With rev-vdW-DF2, we obtain for rhombohedral BN an elastic constant C$_{33}$ of 36.26 GPa and an elastic constant C$_{44}$ of 6.04 GPa.
With DFT (PBEsol), we obtain for AuIn in P4/mmm (started as Cmmm) an elastic constant C$_{33}$ of 140.4 GPa, an elastic constant C$_{44}$ of 19.15 GPa, a Poisson's ratio (Hill) of 0.421, a polycrystalline longitudinal sound velocity of 3.123 km s⁻¹, a transverse sound velocity v$_{t}$ of the polycrystalline aggregate of 1.152 km s⁻¹ and a Debye temperature from elastic wave velocities of 143.2 K.
Calculations on LiAlS$_{2}$ in P3m1, #156 with DFT (PBEsol) yield an elastic constant C$_{33}$ of 58.68 GPa, an elastic constant C$_{44}$ of 11.59 GPa, a Poisson's ratio (Hill) of 0.324, a polycrystalline longitudinal sound velocity of 5.678 km s⁻¹, a transverse sound velocity v$_{t}$ of the polycrystalline aggregate of 2.899 km s⁻¹ and a Debye temperature from elastic wave velocities of 358.0 K.
With DFT (PBEsol), we obtain for Mg$_{2}$AsI in R3m, #160 an elastic constant C$_{33}$ of 27.62 GPa, an elastic constant C$_{44}$ of 5.55 GPa, a Poisson's ratio (Hill) of 0.331, a polycrystalline longitudinal sound velocity of 3.313 km s⁻¹, a transverse sound velocity v$_{t}$ of the polycrystalline aggregate of 1.667 km s⁻¹ and a Debye temperature from elastic wave velocities of 176.8 K.
Calculations on BaCu2S2 in I4/mmm with r2SCAN meta-GGA yield an elastic constant C$_{33}$ of 121.1 GPa, an elastic constant C$_{44}$ of 27.78 GPa, a Poisson's ratio (Hill) of 0.308, a polycrystalline longitudinal sound velocity of 4.491 km s⁻¹, a transverse sound velocity v$_{t}$ of the polycrystalline aggregate of 2.367 km s⁻¹ and a Debye temperature from elastic wave velocities of 294.7 K.
With DFT (PBE), we obtain for wurtzite CdSe in P6$_{3}$mc, #186 an elastic constant C$_{33}$ of 73.33 GPa, an elastic constant C$_{44}$ of 12.72 GPa, a Poisson's ratio (Hill) of 0.354, a polycrystalline longitudinal sound velocity of 3.483 km s⁻¹, a transverse sound velocity v$_{t}$ of the polycrystalline aggregate of 1.657 km s⁻¹ and a Debye temperature from elastic wave velocities of 178.9 K. Experimentally, CdSe (P63mc) has a C33 of 84.3 GPa (hexagonal, single crystal, 298 K), a C44 of 13.15 GPa (single crystal, 298 K), a Poisson's ratio of 0.38 (polycrystal, 295 K, from pulse-echo speeds of sound), a longitudinal speed of sound of 3.57 km/s (single crystal, low temperature, resonant Brillouin scattering), a transverse speed of sound of 1.54 km/s (single crystal, 300 K, piezoelectrically active shear mode) and a Debye temperature of 181 K.
With r2SCAN meta-GGA, we obtain for ordered Sc$_{0.75}$Al$_{0.25}$N in R$\bar{3}$m, #166 an elastic constant C$_{33}$ of 490.2 GPa, an elastic constant C$_{44}$ of 150.8 GPa, a Poisson's ratio (Hill) of 0.214, a polycrystalline longitudinal sound velocity of 10.12 km s⁻¹, a transverse sound velocity v$_{t}$ of the polycrystalline aggregate of 6.102 km s⁻¹ and a Debye temperature from elastic wave velocities of 912.5 K.
With DFT (PBEsol), we obtain for cristobalite-type BPO4 in I-4 an elastic constant C$_{33}$ of 158.8 GPa, an elastic constant C$_{44}$ of 61.22 GPa, a Poisson's ratio (Hill) of 0.109, a polycrystalline longitudinal sound velocity of 7.029 km s⁻¹, a transverse sound velocity v$_{t}$ of the polycrystalline aggregate of 4.656 km s⁻¹ and a Debye temperature from elastic wave velocities of 688.4 K.
Calculations on Li$_{3}$As in P6$_{3}$/mmc, #194 (on the lattice of Li3Sb) with DFT (PBE) yield an elastic constant C$_{33}$ of 47.70 GPa, an elastic constant C$_{44}$ of 12.07 GPa, a Poisson's ratio (Hill) of 0.156, a polycrystalline longitudinal sound velocity of 3.982 km s⁻¹, a transverse sound velocity v$_{t}$ of the polycrystalline aggregate of 2.541 km s⁻¹ and a Debye temperature from elastic wave velocities of 307.7 K.
With DFT (PBEsol), we obtain for t-ZrO$_{2}$ an elastic constant C$_{33}$ of 311.6 GPa, an elastic constant C$_{44}$ of 34.26 GPa, a Poisson's ratio (Hill) of 0.322, a polycrystalline longitudinal sound velocity of 6.907 km s⁻¹, a transverse sound velocity v$_{t}$ of the polycrystalline aggregate of 3.538 km s⁻¹ and a Debye temperature from elastic wave velocities of 528.9 K. In experiments on it, the Poisson's ratio is 0.31 (298 K, partially stabilised with 3 mol% Y2O3). In experiments on ZrO2 (phase not stated), the longitudinal speed of sound is 7020 m/s (ceramic, sample density 5.70 g/cm3) and the transverse speed of sound is 3660 m/s, or 3.66 km/s (ceramic, sample density 5.70 g/cm3).
Calculations on SnGe4S2Se3 in R3m with DFT (PBE) yield an elastic constant C$_{33}$ of 34.09 GPa, an elastic constant C$_{44}$ of 25.50 GPa, a Poisson's ratio (Hill) of 0.241, a polycrystalline longitudinal sound velocity of 3.623 km s⁻¹, a transverse sound velocity v$_{t}$ of the polycrystalline aggregate of 2.116 km s⁻¹ and a Debye temperature from elastic wave velocities of 243.1 K.
With r2SCAN+D4, we obtain for GaLuO$_{3}$ in R$\bar{3}$, #148 an elastic constant C$_{33}$ of 284.4 GPa, an elastic constant C$_{44}$ of 76.71 GPa, a Poisson's ratio (Hill) of 0.336, a polycrystalline longitudinal sound velocity of 5.851 km s⁻¹, a transverse sound velocity v$_{t}$ of the polycrystalline aggregate of 2.908 km s⁻¹ and a Debye temperature from elastic wave velocities of 431.3 K.